First-principles data

1. hexagonal MgCrN2 (space group P63/mmc): HSE06 calculated bandgap 0.57 eV
2. monoclinic CrTi2HfN4 (space group Cm): WC calculated bandgap 0.00 eV
3. monoclinic Rb4ZnCdPbSn (space group Cm): HSE06 calculated bandgap 0.59 eV
4. hexagonal RbGaAsH (space group P63mc): PBE0 calculated bandgap 2.42 eV
5. orthorhombic MgAlGaSe4 (space group P222), 1 + 1 superlattice: HSE06 calculated bandgap 2.44 eV
6. SrCu2O2 (space group I41/amd): rSCAN calculated bandgap 2.13 eV [expt.: band gap 3.3 eV]
7. Ir2Sn2SeS (space group Pc), 2 + 2 superlattice: evGW@r²SCAN calculated bandgap 1.16 eV
8. tetragonal YScAu2Cd2 (space group P4/mmm), 3 + 3 superlattice: PBEsol calculated bandgap 0.00 eV
9. tetragonal Hf2CuPd (space group P4mm), 1 + 1 superlattice: MN12-SX calculated bandgap 0.00 eV
10. trigonal Hf3Zr3FeSe2 (space group P31m), 2 + 2 superlattice: HSE06 calculated bandgap 0.00 eV
11. tetragonal TaNbAl6 (space group P4/mmm), 1 + 1 superlattice: r2SCAN calculated bandgap 0.00 eV
12. GeP, sheet, two layers, parallel, P over Ge: HISS calculated bandgap 1.58 eV
13. monoclinic MgPb2SnSe2S2 (space group P21/m), 2 + 2 superlattice: HSE12 calculated bandgap 1.03 eV
14. tetragonal OsMnSn4 (space group I422): PBEsol calculated bandgap 0.00 eV
15. hexagonal YGaCO (space group P63mc): SCAN calculated bandgap 1.94 eV
16. orthorhombic Hf4Cr2ZnCd (space group Pmmm), 2 + 2 superlattice: HSE06 calculated bandgap 0.00 eV